Calculated properties

compound & space group & case & functional & remark & result & measured \\
\hline
FeGe(OH)6 & P1 & - & HSEsol & - & calculated electronic band gap 3.31 eV & - \\
rutile NiF2 & - & - & HSE06+D3 & D3 may have made this false & formation energy per atom -2.43 eV/atom & formation enthalpy -651.5 kJ/mol (298 K) \\
Mn5Si3-type Ti5Si3 & - & - & HSE06+D3 & - & C33 353 GPa; C44 125 GPa; C66 112 GPa & C33 268 GPa (hexagonal Ti5Si3, 298 K), C44 93 GPa (hexagonal Ti5Si3, 298 K), C66 89.3 GPa (single crystal, rectangular parallelepiped resonance) \\
KYbSiS4 & P21 & - & revPBE & - & formation energy per atom -1.21 eV/atom & - \\
ZrB12 & Fm-3m & - & revPBE+D3 & - & C33 455 GPa; C44 270 GPa; C66 270 GPa & C44 265 GPa (low-temperature measurement) \\
chalcopyrite CuAlSe2 & I-42d & - & rev-vdW-DF2 & - & calculated direct gap Eg^dir 0.88 eV & band gap 2.7 eV \\
xenotime YPO4 & I41/amd & geometry optimized with r2SCAN & G0W0 from r²SCAN & - & calculated electronic band gap 9.23 eV & optical gap 8.55 eV (powder, 7 K, exciton peak in VUV luminescence excitation spectrum) \\
GdAlO3 perovskite & - & - & vdW-DF-cx & - & formation energy per atom -3.47 eV/atom & formation enthalpy -1785 kJ/mol (perovskite, 298 K) \\
MgFe2O4 & Imma & - & HSEsol & without LO-TO splitting & highest optical phonon frequency at Γ 730 cm⁻¹ & - \\
PbFCl-type LaOCl & - & - & vdW-DF3-opt2 & - & calculated direct gap Eg^dir 3.93 eV & - \\
A-type Pr2O3 & P-3m1 & - & BEEF-vdW & - & length of lattice vector a 3.909 angstrom; lattice parameter c 6.181 angstrom & a = 3.859, c = 6.008 Å (trigonal) \\
MgNi3C & Pm-3m & - & PBEsol & - & length of lattice vector a 3.772 angstrom & a = 3.811 Å (cubic antiperovskite) \\